DFT results

Mg12SeS22 (space group P3), temperature: 300 / DFT-HSE06 / BTE-predicted c-direction phonon thermal conductivity κ_ph at 300 K in HSE06: 1.98 W m-1 K-1
ordered Ge2.5Si3.5As (space group P3m1), temperature: 300 / HSE06+D3 / BTE-predicted c-direction phonon thermal conductivity κ_ph at 300 K in HSE06: 7.61 W m-1 K-1
β-YDS (space group C2/m), temperature: 300 / DFT-HSE06 / BTE-predicted c-direction phonon thermal conductivity κ_ph at 300 K in HSE06: 9.26 W m-1 K-1; vs experiment: thermal conductivity 6.3 W/(m K) (polycrystal, 295 K, steady-state thermoreflectance)
cesium thallium copper oxide CsTlCu2O2 (space group Imm2), temperature: 300 / DFT-HSE06 / BTE-predicted c-direction phonon thermal conductivity κ_ph at 300 K in HSE06: 0.44 W m-1 K-1
calcium nickel cobalt oxide CaNiCo2O6 (space group P-31m), temperature: 300 / DFT-HSE06 / BTE-predicted c-direction phonon thermal conductivity κ_ph at 300 K in HSE06: 9.23 W m-1 K-1
InAl3N4 (space group Pmn21), temperature: 300, grain: 20 / DFT-HSE06 / BTE-predicted c-direction phonon thermal conductivity κ_ph at 300 K in HSE06: 83.68 W m-1 K-1
lanthanum cadmium zinc phosphide LaCd2ZnP3 (space group Cmcm), temperature: 300 / DFT-HSE06 / BTE-predicted c-direction phonon thermal conductivity κ_ph at 300 K in HSE06: 1.56 W m-1 K-1
CsZnIn2P3 (space group Ama2), temperature: 300 / DFT-HSE06 / BTE-predicted c-direction phonon thermal conductivity κ_ph at 300 K in HSE06: 2.08 W m-1 K-1
LaAl3(BO3)4 (space group R32), temperature: 300, grain: 20 / DFT-HSE06 / BTE-predicted c-direction phonon thermal conductivity κ_ph at 300 K in HSE06: 7.76 W m-1 K-1
WSeS (space group P-6m2), temperature: 300 / HSE06+D3 / BTE-predicted c-direction phonon thermal conductivity κ_ph at 300 K in HSE06: 3.96 W m-1 K-1
lithium yttrium fluoride (LiYF4) (space group I4_1/amd), temperature: 300 / DFT-HSE06 / BTE-predicted c-direction phonon thermal conductivity κ_ph at 300 K in HSE06: 4.00 W m-1 K-1; vs experiment: LiYF4 (I41/a): thermal conductivity 7.2 W/(m K) (along c, 300 K)
zinc orthogermanate (Zn2GeO4) (space group R-3), temperature: 300 / DFT-HSE06 / BTE-predicted c-direction phonon thermal conductivity κ_ph at 300 K in HSE06: 10.08 W m-1 K-1
K2ZnV2O7 (space group P-421m), temperature: 300 / DFT-HSE06 / BTE-predicted c-direction phonon thermal conductivity κ_ph at 300 K in HSE06: 0.57 W m-1 K-1
cadmium beryllium telluride CdBe4Te5 (space group P-4m2), temperature: 300 / DFT-HSE06 / BTE-predicted c-direction phonon thermal conductivity κ_ph at 300 K in HSE06: 4.64 W m-1 K-1
ordered MgSe0.5S0.5 (space group P-4m2), temperature: 300 / DFT-HSE06 / BTE-predicted c-direction phonon thermal conductivity κ_ph at 300 K in HSE06: 17.35 W m-1 K-1
TlSrMg3V3O12 (space group C2/c), temperature: 300 / DFT-HSE06 / BTE-predicted c-direction phonon thermal conductivity κ_ph at 300 K in HSE06: 1.74 W m-1 K-1